DFT-PBEsol run on monoclinic Ga3AlAs3Sb in Cm, uniaxial strain ε = -0.8% along [001] finished: mean electron mass = 0.04 electron masses
DFT-PBE run on rutile ZnF2 in P42/mnm, -3% uniaxial strain along [001] finished: volume = 12.1 Å³ per atom [expt.: unstrained ZnF2 (P42/mnm): volume = 11.55 Å³/atom (diffraction)]
PBEsol+D3(BJ) run on tetragonal Li4SrN2 in I4_1/amd, (001) plane strained biaxially by -1.5% finished: mean electron mass = 0.27 electron masses
PBE+D3(BJ) run on trigonal Mo3VS4Se4 in P3m1, (0001) plane strained biaxially by -0.5% finished: density of states within about 0.4 eV of the Fermi level = 0.146 states/eV per atom, spin polarisation near the Fermi level = -17.60 %, largest spin moment on one atom = 0.757 μB, energy relative to the unstrained cell = 0.712 meV/atom, mean in-plane stress, positive in tension = -1.209 GPa
DFT-HSE06 run on LaYTi2O6 in P4/mmm, on the lattice of LaYSc2O6 finished: calculated band gap = 0.00 eV
DFT (LDA) run on tetragonal chromium nitride (CrN) in I4/mmm, biaxially strained by +1% in the (001) plane, cell otherwise fixed finished: calculated band gap = 0.00 eV
DFT-PBE run on orthorhombic Ca2Zn3O5 in Immm, at a pressure of 16 GPa finished: lattice constant a = 3.013 Å, lattice constant b = 4.060 Å, lattice constant c = 17.99 Å, density = 5.378 g/cm³, mean distance to the nearest neighbour = 2.044 Å, shortest distance from O to its first shell of neighbours = 1.896 Å
DFT-r2SCAN run on Zn2SeTe in P3m1, -3.6% uniaxial strain along [0001] finished: volume = 25.1 Å³ per atom
rigid-ion Morse (force field) run on GeSiO4 in Cmmm, at 3 GPa finished: volume = 8.8 Å³ per atom
DFT-PBEsol run on orthorhombic CdHg2ZnS4 in Amm2, (100) plane strained biaxially by +1.5% finished: longest distance from S to its first shell of neighbours = 2.572 Å, strain normal to the (100) plane = -1.478 %
PET-OMAD-S (machine-learned potential) run on orthorhombic Hf3SnO8 in Pmm2 finished: volume = 11.1 Å³ per atom
rev-vdW-DF2 run on monoclinic TeMoO6 in P2_1/m (remark: doubtful) finished: density of states within about 0.4 eV of the Fermi level = 0.144 states/eV per atom
PBE+D3(BJ) run on Si3Ge3N8 in R3, +3% uniaxial strain along [0001] finished: mean electron mass = 0.32 electron masses
DFT-PBE run on orthorhombic GeTiCSn in Pmm2, biaxially strained by +1% in the (001) plane, cell otherwise fixed finished: mean distance to the nearest neighbour = 2.235 Å, shortest distance from C to its first shell of neighbours = 2.031 Å, longest distance from C to its first shell of neighbours = 2.181 Å
DFT-PBEsol run on Sr2HfTiO6 in Fm-3m finished: hole mass (harmonic mean over directions) = 1.164 m_e
rev-vdW-DF2 run on CdHg3S3Te in Pmm2 finished: density of states within about 0.2 eV of the Fermi level = 0.420 states/eV per atom